DFT results

At the DFT (PBEsol) level, a (100) slab of hafnium zirconium carbide Hf4ZrC5 (space group C2/m, #12) (14.1 Å film) shows a DOS near EF (about ±0.2 eV) of 0.381 states/eV per atom.
At the PET-MAD-S 1.6 (machine-learned potential) level, the gallium scandium aluminum phosphide Ga2ScAlP4 (space group I212121, #24) shows a formation energy referenced to the P-4m2 phases of GaAlP2 and GaScP2 of 28.22 meV atom⁻¹.
At the r2SCAN meta-GGA level, a cobalt-for-platinum substitution in barium platinum silicide BaPtSi3 (space group I4mm, #107) (1 in 5) shows a DOS near EF (about ±0.4 eV) of 0.314 states/eV per atom.
At the DFT (PBE) level, a (11-20) slab of In2PSb (space group R3m, #160) (6.7 Å film) shows an electron affinity of 4.43 eV.
According to PET-OMAD-S+D3(BJ) (machine-learned potential), Ga4In4As7P (space group Pm, #6) has a vL (polycrystal) of 4.335 km/s, a transverse sound velocity vt of the polycrystalline aggregate of 2.327 km/s and a Debye temperature derived from elastic moduli of 267.5 K.
At the PET-OMat-S (machine-learned potential) level, Fe2GaN3 (space group Imm2) shows a formation energy of -0.07 eV atom⁻¹.
At the DFT (PBEsol) level, a (10-11) slab of Li-Al compound Li3Al2 (space group R-3m, #166) (11.1 Å film) shows a DOS near EF (about ±0.2 eV) of 0.303 states/eV per atom.
As measured, RbF (Fm-3m) has a volume of 22.43 Å³/atom (diffraction). According to DFT-LDA, the rubidium fluoride RbF (space group Fm-3m, #225) has a mean atomic volume of 20.4 Å³/atom.